Computed values

BaHgO2 (R-3m), biaxially strained by -0.5% in the (0001) plane by GW (G0W0 from PBE) => computed lowest direct bandgap 4.460 eV
K2HI (P4/mmm) by AM05 (remark: doubtful: the cell and its end members may not have kept one structure) => ΔE_mix vs. Fm-3m KI and Fm-3m KH 117.7 meV per atom
RuIrAlCu (P3m1) by GGA-PBEsol => direction-averaged ρλ 10.12 10⁻¹⁶ Ω m², product of resistivity and electron mean free path in the ab plane 9.412 10⁻¹⁶ Ω m², product of resistivity and electron mean free path along the c direction 11.93 10⁻¹⁶ Ω m², ν_H 0.290, polycrystalline longitudinal elastic wave velocity v_l 5.578 km s⁻¹, aggregate shear-wave velocity V_S 3.032 km s⁻¹
hexagonal Li3P (P63/mmc) by GGA-PBE => orientationally averaged effective hole mass (harmonic average) 0.646 m_0
Cs2AgSbCl6 double perovskite (Fm-3m), 6 GPa by GGA-PBEsol => volume 25.8 Å³/atom [measured: Cs2AgSbCl6 (Fm-3m) at ambient pressure: volume = 30.32 Å³/atom (213 K, diffraction)]
CuRh (P-3m1) by GGA-PBEsol => product of resistivity and electron mean free path in the ab plane 6.146 10⁻¹⁶ Ω m², product of resistivity and electron mean free path along the c direction 7.881 10⁻¹⁶ Ω m²
Au (Fm-3m), +3% biaxial strain in (110), no Poisson relaxation by r2SCAN meta-GGA => average DOS within approximately ±0.2 eV of the Fermi level 0.279 states/eV per atom, average Fermi velocity 14.06 10⁵ m/s, direction-averaged Drude plasma frequency 8.898 eV, direction-averaged ρλ 8.839 10⁻¹⁶ Ω m², average in-plane stress (tensile positive) 7.705 GPa [measured: unstrained Au (Fm-3m): plasma energy = 9 eV (Drude, interband term separate)]
ordered SrTe0.75Se0.25 (Pm-3m) by PET-OMAD-S (machine-learned potential) => Voigt–Reuss–Hill shear modulus 22.40 GPa, Hill Young's modulus E_H 56.35 GPa, frequency of the highest optical mode at Γ in the computed cell 141.5 cm^-1, ΔE_mix vs. Fm-3m SrSe and Fm-3m SrTe 26.63 meV per atom, ν_H 0.258, polycrystalline longitudinal elastic wave velocity v_l 3.747 km s⁻¹
Si2N2O (Cmc21), 12 GPa by GGA-PBEsol => distance from oxygen to the furthest atom in its first coordination sphere 1.624 Å, volume change -10.99 %
ilmenite CdTiO3 (R-3) by PET-OMAD-S (machine-learned potential) (remark: without LO-TO splitting) => highest optical phonon frequency at Γ 668 cm^-1 [measured: highest zone-centre phonon = 694 cm⁻¹ (powder, Raman spectroscopy)]
fcc Pd, applied [110]–[001] shear of +3.38% by r2SCAN meta-GGA => total EPC strength λ 0.408, 300 K electron mean free path 7.888 nm
B11 TiAu (P4/nmm) by GGA-PBEsol => E_form -0.48 eV per atom
rock-salt NaCl (Fm-3m), 2 GPa by PBE+D3(BJ) => orientationally averaged effective hole mass (harmonic average) 1.201 m_0
TaMo (Pm-3m), keeping the WMo lattice by GGA-PBEsol => ν_H 0.339, polycrystalline longitudinal elastic wave velocity v_l 5.504 km s⁻¹, aggregate shear-wave velocity V_S 2.715 km s⁻¹, Debye temperature from elastic constants 363.7 K
LuLi (Pm-3m) by GGA-PBEsol => volume 23.0 Å³/atom
TaVN2 (Pmm2) by r2SCAN+SOC => E_form -1.29 eV per atom
Cu3Bi2 (P-3m1) by GGA-PBEsol => ρ 10.27 g/cm3, avg. NN distance r_NN 2.639 Å, a 3.729 Å, lattice parameter c 8.170 Å, average Cu-site bond length (first coordination sphere) 2.685 Å
Co2P (Fm-3m), keeping the Ir2P lattice by GGA-PBEsol => computed bandgap 0.00 eV
Y2C electride (R-3m) by GGA-PBE => volume 23.0 Å³/atom [measured: volume = 22.71 Å³/atom (diffraction)]
TaSi3C4 (P3m1) by PW91 => average DOS within approximately ±0.2 eV of the Fermi level 0.297 states/eV per atom
elpasolite Cs2NaInF6 by GGA-PBEsol => a 8.871 Å, ρ 4.926 g/cm3, avg. NN distance r_NN 2.326 Å [measured: a = 8.905 Å (diffraction), density = 4.87 g/cm³ (K2NaCrF6 type, X-ray density)]
zinc-blende CdS (F-43m), 2 GPa by GGA-PBE => volume 25.3 Å³/atom [measured: CdS (F-43m) at ambient pressure: volume = 24.81 Å³/atom (diffraction)]
rhombohedral Al4C3 (R-3m) by GGA-PBEsol => orientationally averaged effective hole mass (harmonic average) 0.732 m_0, Voigt–Reuss–Hill shear modulus 114.2 GPa, Hill Young's modulus E_H 278.6 GPa, single-crystal elastic constant C11 330.1 GPa, single-crystal elastic constant C12 120.5 GPa
zinc-blende AlP by revPBE+D3 => conduction-band effective mass 0.33 m_0